Calculated properties

indium antimonide (InSb), (110) surface, 11.7 Å thick layer by PBE+D3 => surface energy 0.54 J/m2
Hf<sub>3</sub>SSe<sub>5</sub> (space group R3), 2D sheet, 1 monolayer by HSE06@PBE => ionization energy 6.12 eV
Si5C3 (space group P-43m), Mn substituting for Si (next to 4 Si), 1 in 20 by DFT-PBE (remark: doubtful: the moment doesn't fit the electron count, so bands are partly filled on this k-mesh) => net spin moment of the cell 1.962 μB, largest spin moment on one atom 1.996 μB
beta-zirconium nitride chloride by DFT-HSE06 => calculated band gap 2.75 eV; vs lab value: band gap 3.0 eV
As<sub>2</sub>Ga<sub>3</sub>Sb(11-20) surface (space group P3m1), 6.3 Å thick layer by PBE+D3(BJ) => electron affinity 4.46 eV
BiP<sub>4</sub>SbSn<sub>2</sub>Sr<sub>4</sub> (space group Fmm2), Ca dopant on a Sr site (Ca<sub>Sr</sub>) (next to 5 P and 1 Sn), 1 out of 8 by DFT-r2SCAN => substitution energy 0.18 eV
Ta2VCo6Ni3 (space group R3m) by SevenNet-0 (machine-learned potential) => volume 11.8 Å³/atom
GaAl2Sb3 (space group P3m1), (11-20) surface, 6.6 Å film by DFT-HSE06 => electron affinity 4.62 eV
SnPtS2Se2 (space group Pm), neutral Pt-on-S antisite (next to 1 Pt and 2 Sn), 24-atom cell by HSE06@PBE (remark: doubtful: the cell, or its vacuum, may be too small for this result) => calculated widest gap near the Fermi level 1.333 eV, calculated gap between filled and empty levels 1.333 eV
CoI2 (space group P-3m1), sheet, 4 layers by DFT (LDA) => density of states within about 0.2 eV of the Fermi level 0.891 states/eV per atom, spin polarisation near the Fermi level 88.30 %, largest spin moment on one atom 0.844 μB
W2CrMoO12 (space group Cm) by vdW-DF-C09 => calculated band gap 1.17 eV
L10 iron platinum(101) surface (space group P4/mmm), 8.7 Å thick layer by DFT-PBEsol => work function 5.14 eV
AlGaInN<sub>4</sub>Sc (space group Pm) by DFT-r2SCAN => mean electronic relative permittivity 5.765
AuCu(100) surface (space group Pmmn), 8.4 Å thick layer by DFT-PBE (remark: doubtful: it includes the strain energy of another functional's geometry) => surface energy 1.17 J/m2
Ta2O5 (space group Cmmm) by PW91 => calculated widest gap near the Fermi level 2.082 eV, calculated gap between filled and empty levels 2.082 eV; vs lab value: Ta2O5 (Amm2): band gap 4.0 eV (powder, diffuse reflectance)
AgNaSc<sub>2</sub>Se<sub>3</sub>Te (space group Pmmm) by DFT-PBE (remark: doubtful: the cell and its end members may not have kept one structure) => energy of mixing from NaAgSc2Te4 and NaAgSc2Se4 in the P4/mmm structure 25.19 meV/atom
GeSSe (space group P3m1), 2D sheet, 1 monolayer by PBE+D3 => cleavage energy 0.31 J/m2
MoTe4Br, neutral Te vacancy (site 1 of 4) in a sheet, 36-atom cell, from the pure elements by DFT (LDA) => formation energy 1.86 eV
chalcopyrite copper aluminum diselenide (space group I-42d), Cl dopant on a Se site (Cl<sub>Se</sub>), 1 out of 16 by DFT-r2SCAN => calculated widest gap near the Fermi level 1.011 eV, calculated gap between filled and empty levels 0.000 eV; vs lab value: undoped CuAlSe2 (I-42d): band gap 2.67 eV (295 K)
RhAuPb4 (space group I422), (100) surface, 10.7 Å film by DFT-PBE => work function 3.80 eV
CdO, (10-10) film, about 12 Å thick by HSE06@PBE => calculated band gap 1.05 eV
vacancy-ordered double perovskite cesium hexachlorotungstate(IV), (111) surface, 12.2 Å thick layer by DFT-PBE (remark: doubtful: the average over energy may be far from the value at the Fermi level itself, and can even change the other way) => density of states within about 0.2 eV of the Fermi level 1.524 states/eV per atom
wurtzite gallium arsenide(10-10) surface, 13.7 Å thick layer by HSE06@PBE => calculated smallest direct gap 1.498 eV; vs lab value: bulk GaAs (F-43m): band gap 1.43 eV (bulk)
Pb3SnSeTe3 (space group P4/mmm), (110) surface, 16.1 Å film by DFT-PBE => mean distance to the nearest neighbour 3.088 Å, distance between the film's outermost nuclei 13.12 Å, shortest distance between two atoms 2.916 Å